Al₂GaN₄Y (C2/m), under uniaxial strain of -1% in the [100] direction by DFT-LDA -> volume 9.9 Å³ per atom
WSiGeO6 (P2) by MACE-MPA-0 (machine-learned potential) (remark: doubtful: it relaxed to a cell whose proportions differ from the given one's by over 8%) -> volume 17.5 Å³ per atom
ordered SnS₀.₅Se₁.₅ (P3m1) by PBE+D3(BJ) -> volume 23.6 Å³ per atom
ordered Sc₀.₅Al₀.₅N (P4/mmm), P = 3 GPa by GGA-PBE -> volume 10.1 Å³ per atom
AlN₃Sc₂ (P-3m1) by GGA-PBEsol -> volume 10.2 Å³ per atom
Cd2Zn2S3Se (P3m1) by GGA-PBE -> volume 24.1 Å³ per atom
Zn4S3Se (Pm) by GGA-PBEsol -> volume 20.0 Å³ per atom
AuCu3-type In₃Sc (Pm-3m) by GGA-PBEsol -> volume 22.1 Å³ per atom [experiment: volume 22.18 Å³/atom (diffraction)]
Al3PAs2 (Imm2) by GGA-PBEsol -> volume 22.0 Å³ per atom
Mn₂Te₄Zn (Fd-3m), -1.5% isotropic strain within the (111) plane by CHGNet 0.3.0 (machine-learned potential) -> volume 27.6 Å³ per atom
Zr2N2O (I4/mmm), at 4.5 GPa by GGA-PBEsol -> volume 17.0 Å³ per atom
AsClGaLi (I2₁2₁2₁), +1% isotropic strain within the (010) plane by PET-MAD-S 1.6+D3(BJ) (machine-learned potential) -> volume 22.4 Å³ per atom
bcc Fe (Im-3m) by DFT-LDA -> volume 10.5 Å³ per atom [experiment: volume 11.76 Å³/atom (298 K, diffraction)]
AlCu (Pm-3m), P = 8 GPa by AM05 -> volume 12.3 Å³ per atom [experiment: AlCu (C2/m) at ambient pressure: volume 14.03 Å³/atom (diffraction)]
SbSn (P6/mmm), P = 1.5 GPa by GGA-PBEsol -> volume 26.7 Å³ per atom [experiment: SbSn (Fm-3m) at ambient pressure: volume 28.79 Å³/atom (diffraction)]
AsIn₃NP (Pm) by PW91 -> volume 23.8 Å³ per atom
O₉Pb₃Ru₂Zr (Cmmm) by r²SCAN -> volume 13.0 Å³ per atom
O₆PbSc₂Sr (P4/mmm) by PW91 -> volume 14.2 Å³ per atom
Ge₃NbSi₃W₂ (I4mm), +1% isotropic strain within the (100) plane by GGA-PBEsol -> volume 14.6 Å³ per atom
Co₂Rh₂Ru₂TaTi (Pmmm), -1.2% isotropic strain within the (001) plane by GGA-PBEsol -> volume 13.0 Å³ per atom
rutile IrO₂ by GGA-PBEsol -> volume 10.6 Å³ per atom [experiment: volume 10.68 Å³/atom (diffraction)]
α-Si3N4 (P31c), +0.75% biaxial strain in the (0001) plane by PET-OMAD-S (machine-learned potential) -> volume 10.7 Å³ per atom [experiment: unstrained Si3N4 (P31c): volume 10.49 Å³/atom (diffraction)]
ordered Ge₀.₁₂₅Si₀.₈₇₅ (Amm2) by MACE-MPA-0 (machine-learned potential) -> volume 20.8 Å³ per atom
Ag₂LaLi (P4/mmm), under uniaxial strain of -0.8% in the [110] direction by GGA-PBE -> volume 23.8 Å³ per atom
AlAs₃Ga₂ (P3m1) by SevenNet-l3i5 (machine-learned potential) -> volume 23.8 Å³ per atom
BiGaO₃ (P6₃/mmc), P = 3 GPa by GGA-PBEsol -> volume 13.2 Å³ per atom
BaCdO₆Sn₂ (R3) by GGA-PBE -> volume 15.1 Å³ per atom
CdO₆Sn₅ (Cm) by r2SCAN+rVV10 -> volume 16.9 Å³ per atom
ordered Zr₀.₂₅Ti₀.₇₅O₂ (P2), P = 10 GPa by rigid-ion Morse (force field) -> volume 10.5 Å³ per atom
Cd2NF (R-3m), +1% uniaxial strain along [0001] by RPBE -> volume 16.0 Å³ per atom
InP, under uniaxial strain of +1.5% in the [110] direction by DFT-LDA -> volume 24.7 Å³ per atom [experiment: unstrained InP (F-43m): volume 25.03 Å³/atom (diffraction)]
NbSi₈Ti₄Zr₃ (Pmm2) by GGA-PBE -> volume 16.1 Å³ per atom